DFT results

Within optB88-vdW, LiTaTe2 (P63/mmc) is found to have an average volume per atom of 22.9 Å³/atom.
hexagonal Pd2Ge was studied in r²SCAN, where its average volume per atom equals 15.0 Å³/atom.
Within SevenNet-l3i5 (machine-learned potential), ScIrCo4 (F-43m) is found to have an average volume per atom of 13.0 Å³/atom.
Within LDA, Ag2B2SeTe3 (C2) (ε_biax = -1.5% in the (001) plane) is found to have an average volume per atom of 21.1 Å³/atom.
Within r2SCAN+rVV10, FrRbCuAgTe2 (C2/m) is found to have an average volume per atom of 33.9 Å³/atom.
Within PBE0, PbHg4Se2Te3 (R3m) is found to have an average volume per atom of 34.9 Å³/atom.
Within HSEsol, Hf2V3Co (R-3m) is found to have an average volume per atom of 15.0 Å³/atom.
Within HSE06, Co2ZrSi2 (Fmmm) is found to have an average volume per atom of 13.1 Å³/atom.
Within PBEsol, LiCa2AgBr6 (R3) is found to have an average volume per atom of 27.7 Å³/atom.
Within SevenNet-0 (machine-learned potential), BaPb5Sr2Ta4O18 (P-6) is found to have an average volume per atom of 16.7 Å³/atom.
NbTa2 (Fd-3m) was studied in SCAN, where its average volume per atom equals 18.5 Å³/atom.
As measured, unstrained AlN (P63mc) has a volume of 10.43 Å³/atom (diffraction). Within MEAM (force field), AlN (ε_biax = -1.2% in the (10-10) plane) is found to have an average volume per atom of 10.3 Å³/atom.
Mg2Zn2S3Se (P3m1) was studied in HSE06, where its average volume per atom equals 22.2 Å³/atom.
CuPt-ordered GaAlAs2 (R3m) was studied in r²SCAN, where its average volume per atom equals 22.8 Å³/atom.
When unstrained InN (P63mc) is measured, the volume is 15.39 Å³/atom (diffraction). Within vdW-DF2, cubic InN (ε_biax = +1.6% in the (001) plane) is found to have an average volume per atom of 17.4 Å³/atom.
Mg2NiPd3Al2 (I4mm) was studied in PET-OMat-S (machine-learned potential), where its average volume per atom equals 14.9 Å³/atom.
Within PET-OMat-S (machine-learned potential), Ga5N3Sb2 (R3m) is found to have an average volume per atom of 17.5 Å³/atom.
Ba2SrPbTe4 (P2/m) was studied in PBEsol, where its average volume per atom equals 38.2 Å³/atom.
Within PBEsol, HfIrGa5 (P4/mmm) is found to have an average volume per atom of 16.7 Å³/atom.
In the lab, Cu (Fm-3m) shows a volume of 11.81 Å³/atom (diffraction). Cu was studied in r²SCAN, where its average volume per atom equals 11.4 Å³/atom.
Within r²SCAN, WMoO6 (R3m) (-1% uniaxial deformation along [0001]) is found to have an average volume per atom of 14.0 Å³/atom.
MgCdS2 (I-42d) was studied in LDA, where its average volume per atom equals 22.8 Å³/atom.
PdCu4In (F-43m) was studied in PBEsol, where its average volume per atom equals 13.3 Å³/atom.
Within PET-MAD-S 1.6 (machine-learned potential), BaCdAl2Si (Imm2) is found to have an average volume per atom of 23.4 Å³/atom.
Within r2SCAN50, In3AlP3Sb (Pmm2) is found to have an average volume per atom of 25.7 Å³/atom.
Hg2Zn3S3Te2 (R3m) was studied in r²SCAN, where its average volume per atom equals 25.5 Å³/atom.
Within HSE06, ZnHgTe2 (P3m1) (+3% biaxial strain in the (11-20) plane) is found to have an average volume per atom of 33.4 Å³/atom.
Within r²SCAN, Zn4Se3Te (Cm) is found to have an average volume per atom of 24.2 Å³/atom.
Measurements on InTe (Fm-3m) find a volume of 29.22 Å³/atom (diffraction). Within MACE-MPA-0+D3(BJ) (machine-learned potential), InTe (Cm) is found to have an average volume per atom of 35.2 Å³/atom.
When InPO4 (Cmcm) is measured, the volume is 11.75 Å³/atom (diffraction). Within HSE06, InPO4 (I41/amd) is found to have an average volume per atom of 11.0 Å³/atom.
Within SevenNet-0 (machine-learned potential), Cd4SSeTe2 (Cm) is found to have an average volume per atom of 32.1 Å³/atom.
CaNbOsGa (F-43m) was studied in HSE06, where its average volume per atom equals 16.8 Å³/atom.